Calculated properties

Within r²SCAN, orthorhombic V4O9 [Pnma] (+1% [010] uniaxial strain) is found to have an atomic volume of 11.6 A^3/atom. Experimentally, unstrained V4O9 (Pnma) has a volume of 11.76 Å³/atom (diffraction).
Within PBEsol, rhombohedral Ta3Al2S6 [R32] is found to have an atomic volume of 17.4 A^3/atom.
Within PBEsol, TaCu2 [Fd-3m] (-0.8% biaxial strain in the (110) plane) is found to have an atomic volume of 13.2 A^3/atom.
Within SevenNet-l3i5 (machine-learned potential), orthorhombic potassium sodium niobate [Amm2] is found to have an atomic volume of 13.4 A^3/atom.